compound	symmetry	system	functional	remark	result	experiment
anatase TiO₂	I4₁/amd, #141	-1% biaxial strain in the (110) plane	GLLB-SC	-	computed direct gap E_g,dir 4.539 eV	unstrained TiO2 (anatase, I41/amd): smallest direct gap = 3.5 eV
Al1 As3 Ga2	Imm2, #44	+1% biaxial strain in the (001) plane	PBEsol	-	lowest optical phonon frequency at Γ (imaginary shown as negative) 74.37 cm⁻¹	-
Cu1 Mg1	Pm3̄m, #221	+2.25% shear strain between [001] and [110]	r²SCAN	-	electronic density of states near the Fermi level (within about 0.2 eV) 0.276 states/eV per atom; average electron speed at the Fermi level 12.07 10⁵ m/s; strain-induced change in total energy 1.368 meV atom⁻¹; shear stress component 1.414 GPa	-
Ba1 Bi2 Mg2	P3̄m1, #164	-	MACE-MPA-0 (machine-learned potential)	-	Hill-averaged shear modulus G_H 19.90 GPa; Hill-averaged Young's modulus 49.98 GPa; elastic stiffness constant C11 64.54 GPa; elastic stiffness constant C12 21.93 GPa; elastic stiffness constant C13 22.66 GPa; elastic stiffness constant C33 46.59 GPa	-
Sr2TiMnO6	Fm-3m	-	PBEsol+U	not the ground state; doubtful	CBM effective mass 0.43 m₀	-
Ga1 In1 S2	-	2D sheet, +3% uniaxial strain in its plane, at right angles to a shortest lattice vector	PBEsol	-	mean NN distance 2.433 Å; out-of-plane distance between the outermost atoms 4.868 Å; shortest S–neighbor distance in the first coordination shell 2.375 Å; largest S–ligand distance in the first coordination shell 2.502 Å; lateral strain ε_lat (in-plane) -0.758 %	-
AuCu3-type ThSn3	Pm-3m	-	r2SCAN+SOC	-	formation energy from the elements -0.42 eV atom⁻¹	-
delta′-NbN	P6₃/mmc, #194	-	PBEsol	-	mean atomic volume 10.4 Å3/atom	volume = 10.55 Å³/atom (diffraction)
In2O2ClBr	Pmm2	+0.75% shear strain between [100] and [001]	PBE+D3(BJ)	without LO-TO splitting	highest optical phonon frequency at Γ 604 cm⁻¹	-
rutile SnO₂	P4₂/mnm, #136	+3% biaxial strain in the (001) plane	PBE	-	mean atomic volume 13.1 Å3/atom	unstrained SnO2 (P42/mnm): volume = 11.92 Å³/atom (diffraction)
Ge1 Ni1 Pd1 Si1	Pm, #6	-	LDA	-	electronic density of states near the Fermi level (within about 0.2 eV) 0.295 states/eV per atom	-
O4 Si1 Sn1	P4̄2₁m, #113	-	PBE	-	lowest optical phonon frequency at Γ (imaginary shown as negative) 152.5 cm⁻¹; orientationally averaged electronic relative permittivity ε_r,∞ 4.134; long-wavelength refractive index n_∞ averaged over polarisation directions 2.033	-